Calculated properties

- Sc5FeSb3 (space group P63/mcm): MACE-MPA-0 (machine-learned potential) cell volume per atom 21.5 Å3/atom
- SiGe (space group P3m1), ε_biax = +1.5% in the (0001) plane: DFT-PBEsol cell volume per atom 22.0 Å3/atom
- Sn₂Rb₂O₃ (space group R3̄m): SevenNet-0 (machine-learned potential) (remark: without LO-TO splitting) maximum zone-center phonon frequency (no LO-TO splitting) 613 1/cm
- AlCuCo₂ (space group P4/mmm): DFT-PBE (remark: doubtful) Fermi-surface average of vF 1.943 10⁵ m/s
- Fe₃MnN (space group Pm3̄m), uniaxial strain ∥ [110]: -1%: revPBE calculated bandgap 0.00 eV
- Ca3PH3 (space group Pm-3m): DFT-PBEsol cell volume per atom 22.0 Å3/atom
- Mo2SSe3 (space group P3m1): GW (G0W0@PBE) calculated bandgap 1.16 eV
- In₄SbAlN₆ (space group P3m1): DFT-PBEsol cell volume per atom 15.1 Å3/atom
- NbTaO₅ (space group Cmmm): r2SCAN+rVV10 cell volume per atom 18.7 Å3/atom
- beta-NaFeO2-type LISe, -3% biaxial strain in (010), no Poisson relaxation: CHGNet 0.3.0 (machine-learned potential) ΔE vs. the undeformed cell 9.395 meV/atom, average in-plane stress (tensile positive) -1.954 GPa
- Fe (space group Fm-3m), -0.8% biaxial strain in the (001) plane: DFT-PBE (remark: doubtful) D(E) averaged from about 0.2 eV below to about 0.2 eV above EF 1.712 states/eV per atom, Fermi-surface average of vF 3.549 10⁵ m/s, ΔE vs. the undeformed cell 1.713 meV/atom, average in-plane stress (tensile positive) -3.628 GPa
- MoWS₂Se₂ (space group P6̄m2), ε_biax = +1.2% in the (0001) plane: PBE+D3(BJ) cell volume per atom 18.9 Å3/atom
- Ni₃GeSi₂ (space group Pm), uniaxially strained by +2% along [001], zero transverse strain: DFT-r2SCAN ⟨dNN⟩ 2.343 Å, d_min(Ni–first shell) 2.315 Å, d_max from Ni to its first coordination shell 2.797 Å
- TiVC₂ (space group P6̄m2): DFT-PBEsol cell volume per atom 11.0 Å3/atom
- Sn₃SiO₈ (space group P2), uniaxial strain ∥ [100]: +1%: DFT-PBEsol ΔE vs. the undeformed cell 0.571 meV/atom, σ_uniaxial (tensile > 0) 1.876 GPa
- monoclinic AlGaO₃ (space group C2/m), +2.25% shear deformation between [001] and [010]: DFT (LDA) electron effective mass 0.34 m_0
- SnMoTeO8 (space group P3m1): HSE06@PBE calculated bandgap 3.20 eV
- B13Si2 (space group R-3m): RPBE cell volume per atom 9.2 Å3/atom
- C15 NaAu₂: MACE-MPA-0 (machine-learned potential) cell volume per atom 21.1 Å3/atom [measured: volume = 20.16 Å³/atom (diffraction)]
- SnGe₂SiO₈ (space group P2/m), ε_biax = +0.5% in the (001) plane: DFT-PBEsol (remark: without LO-TO splitting) maximum zone-center phonon frequency (no LO-TO splitting) 841 1/cm
- GaN (gallium(III) nitride) (space group Fmm2): DFT (LDA) (remark: doubtful: it relaxed to a cell whose proportions differ from the given one's by over 8%) calculated Eg (direct) 1.772 eV [measured: GaN (P63mc): band gap = 3.36 eV (300 K, direct)]
- Ti₃WO₈ (space group C222), ε_biax = +1.5% in the (010) plane: SevenNet-l3i5 (machine-learned potential) cell volume per atom 12.5 Å3/atom
- SnSi₃C₂Ge₂ (space group Pm): PET-OMAD-S (machine-learned potential) cell volume per atom 15.7 Å3/atom
- InScAl₆N₈ (space group R3̄m), ε_biax = +2% in the (0001) plane: DFT-PBE cell volume per atom 9.7 Å3/atom
- Nb2AsP (space group Cm), +1.6% uniaxial strain along [100], other dimensions held: PET-OMAD-S (machine-learned potential) ΔE vs. the undeformed cell 2.921 meV/atom, σ_uniaxial (tensile > 0) 3.492 GPa
- TlAgTe (space group Pnma), +1.6% biaxial strain in (001), no Poisson relaxation: DFT-PBE ΔE vs. the undeformed cell 3.192 meV/atom, average in-plane stress (tensile positive) 1.074 GPa
- SnGeSi₂O₈ (space group Pm), uniaxial strain ∥ [001]: +1.6%: DFT-r2SCAN cell volume per atom 9.3 Å3/atom
- FeB (iron monoboride) (space group Pnma), ε_biax = +2% in the (010) plane: PET-OMat-S (machine-learned potential) cell volume per atom 8.2 Å3/atom [measured: unstrained FeB (Pnma): volume = 8.23 Å³/atom (300 K, diffraction)]
- GaAlAg₂Se₄ (space group I4̄): DFT-PBEsol directionally averaged hole effective mass (harmonic mean) 0.203 m_0
- cubic lanthanum aluminum oxide, ε_biax = -2% in the (111) plane: PET-OMAD-S (machine-learned potential) ΔE vs. the undeformed cell 12.39 meV/atom, average in-plane stress (tensile positive) -9.528 GPa
- BaSrTiPbO6 (space group Pmm2), +1.6% biaxial strain in the (001) plane: HSEsol calculated Eg (direct) 2.871 eV
- Hf₃SiO₈ (space group P2/m): PET-OMat-S+D3(BJ) (machine-learned potential) cell volume per atom 11.4 Å3/atom